Calculated properties

| compound | symmetry | case | functional | remark | result | measured |
|---|---|---|---|---|---|---|
| Li3Mg3Hg2 | P-6m2 | neutral Li-on-Mg antisite, 24-atom cell, from the pure elements | DFT (PBEsol) | - | defect formation energy -0.1 eV | - |
| rhombohedral GeSeSnTe | R3m | - | MACE-MPA-0 (machine-learned potential) | - | bulk modulus 28 GPa | - |
| monoclinic Al3GaPSb3 (010) | Cm | film 4.2 angstroms in thickness | hybrid DFT (HSE06) | - | calculated energy band gap 2.1 eV | - |
| spinel nickel orthogermanate | - | neutral oxygen vacancy defect, supercell of 28 atoms | DFT (PBEsol) | doubtful: the moment doesn't fit the electron count, so bands are partly filled on this k-mesh | total spin magnetic moment of the cell 15.81 Bohr magnetons; maximum atom-resolved spin moment 1.551 Bohr magnetons | - |
| monoclinic AlAs3GaIn | Cm | neutral indium on the aluminum site (site 2 of 2), supercell of 36 atoms | DFT-LDA | - | mean outward displacement of first-shell atoms from the defect site 0.129 Å; displacement d_max of the most displaced host atom 0.140 Å | - |
| monoclinic AlGa2InO6 | Cm | - | AM05 | doubtful | directionally averaged hole effective mass (harmonic mean) 3.443 m₀ | - |
| SSe7Sn2Ta2 | - | 2D sheet | DFT (PBEsol) | doubtful | E_vac − E_F 5.2 eV | - |
| Mo3SeS5 | - | sheet | hybrid DFT (HSE06) | - | calculated energy band gap 2.3 eV | - |
| cubic Pb3SnTe4 | Pm-3m | - | r2SCAN+rVV10 | doubtful: the cell and its end members may not have kept one structure | mixing energy relative to SnTe and PbTe in the Fm-3m structure 5.369 meV atom⁻¹ | - |
| triclinic Nb5O15Ta | P1 | - | MACE-MPA-0 (machine-learned potential) | - | atomic volume 14 Å^3/atom | - |
| trigonal Au2CuSn3 (10-10) | P-3m1 | film 3.7 angstroms in thickness | DFT (PBE) | - | E_vac − E_F 4.4 eV | - |
| rhombohedral GeSi13 | R3m | - | SevenNet-0 (machine-learned potential) | - | bulk modulus 93 GPa | - |
| Cd8Se4TeS3 | R3m | - | PET-OMAD-S (machine-learned potential) | - | bulk modulus 53 GPa | - |
| orthorhombic NiPtSi2Ti2 | Pmn21 | neutral platinum vacancy defect, 24-atom supercell, referenced to the pure elements | DFT (PBEsol) | - | defect formation energy 3.0 eV | - |
| cubic Cl6Tl2W (111) | Fm-3m | film 17.4 angstroms in thickness | DFT-LDA | - | calculated energy band gap 0.0 eV | - |
| orthorhombic Al4MoRu | Cmmm | lead at the aluminum position (next to 9 Al, 2 Mo and 3 Ru), 1 of 24 replaced | DFT (PBE) | - | density of states N(E) averaged over approximately E_F ± 0.4 eV 0.794 states/eV per atom | - |
| rhombohedral FeO3Sc | R32 | neutral oxygen vacancy defect (next to 2 Fe), supercell of 40 atoms | PBEsol0 | doubtful | calculated widest gap in the density of states around E_F 2.405 eV | - |
| Ta2CN | P3m1 | (11-20) surface, 9.7 Å film | DFT (PBEsol) | - | E_vac − E_F 4.0 eV | - |
| tetragonal CuGe2SrZn (100) | I-4m2 | film 4.2 angstroms in thickness | DFT (PBEsol) | - | E_vac − E_F 3.7 eV | - |
| AsNbS4 | Cm | sheet, 1 layer | PBE+D3(BJ) | doubtful | E_vac − E_F 5.8 eV | - |
| monoclinic N8Pb3Si3 | C2 | - | DFT (PBEsol) | - | avg. distance from Pb to its 4 NNs 2.139 Å | - |
| rhombohedral GaN2Sc (11-20) | R-3m | film 7.7 angstroms in thickness | DFT-LDA | - | E_vac − E_CBM 3.5 eV | - |
| orthorhombic germanium(II) sulfide | Pnma | 2D sheet, 2-layer-thick film | LDA+SOC | - | valence band maximum below the vacuum level 5.1 eV | GeS (orthorhombic (GeS-type, Pnma)): ionisation energy 5.7 eV (photoemission) |
| tetragonal cesium lead tribromide | I4/mcm | neutral lead vacancy defect, 30-atom supercell, referenced to the pure elements | DFT (PBE) | doubtful | defect formation energy 3.3 eV | - |
| rock-salt calcium sulphide (110) | - | film 10.0 angstroms in thickness | DFT (PBEsol) | - | calculated energy band gap 1.9 eV | bulk CaS (cubic, Fm-3m): band gap 4.52 eV (single crystal, indirect, optical absorption) |
| orthorhombic N3Sc2Y (010) | Immm | film 6.9 angstroms in thickness | DFT-LDA | - | E_vac − E_F 3.7 eV | - |
| trigonal AlGaInN3 | P3m1 | neutral hydrogen interstitial, supercell of 24 atoms | DFT (PBEsol) | - | displacement d_max of the most displaced host atom 0.162 Å | - |
| monoclinic As3PTa2 | Cm | - | DFT (PBEsol) | - | atomic volume 17 Å^3/atom | - |
| monoclinic CdMg2O2STeZn | Pm | - | DFT (r2SCAN) | doubtful: the gap is so narrow that the bands may be inverted | directionally averaged hole effective mass (harmonic mean) 0.362 m₀ | - |
| orthorhombic Ir2NiRuSi8 | Cmmm | gallium at the iridium position, 1 of 4 replaced | rev-vdW-DF2 | doubtful: it includes the strain energy of another functional's geometry | substitution energy E_sub 2.2 eV | - |
| monoclinic Ga2N5Sc3 | C2/m | - | DFT (PBE) | - | mass density 5.252 g cm⁻³; average distance from each atom to its closest neighbor 2.132 Å; length of lattice vector a 9.775 Å; b 4.481 Å; c 6.857 Å; interaxial angle β in the conventional cell 133.5 deg | - |
| orthorhombic K2MnTe2 | Ibam | antimony at the tellurium position, x_Sb = 25% | DFT (PBE) | - | length of lattice vector a 7.441 Å; b 14.40 Å; c 6.930 Å; average bond length at the dopant site (2 nearest neighbors) 2.668 Å; volume change per atom -0.728 % | - |